DFT results

PBE+U run on trirutile Ta2CrO6 (P4_2/mnm) finished: unit cell dimension a = 4.803 Å, c-axis lattice parameter = 9.430 Å [measured: a = 4.745, c = 9.305 Å (diffraction)]
rev-vdW-DF2 run on Sb2SiWO8 (Pm) finished: unit cell dimension a = 5.019 Å, unit-cell parameter b = 6.966 Å, c-axis lattice parameter = 5.382 Å, D_calc = 5.181 g cm⁻³, average distance from each atom to its closest neighbor = 1.774 Å, angle β between the conventional lattice vectors a and c = 96.41 degrees
PBE+D3(BJ) run on W2S3Se (P3m1), +2.4% biaxial strain in the (0001) plane finished: unit cell dimension a = 3.261 Å, c-axis lattice parameter = 12.20 Å, D_calc = 8.026 g cm⁻³, average distance from each atom to its closest neighbor = 2.446 Å, shortest bond length from Se to its first coordination sphere = 2.540 Å, longest Se bond length in the first coordination shell = 2.540 Å
PBEsol run on CoNiGeSi (Pm) finished: unit cell dimension a = 5.234 Å, unit-cell parameter b = 3.218 Å, c-axis lattice parameter = 5.821 Å, D_calc = 7.396 g cm⁻³, average distance from each atom to its closest neighbor = 2.281 Å, angle β between the conventional lattice vectors a and c = 90.07 degrees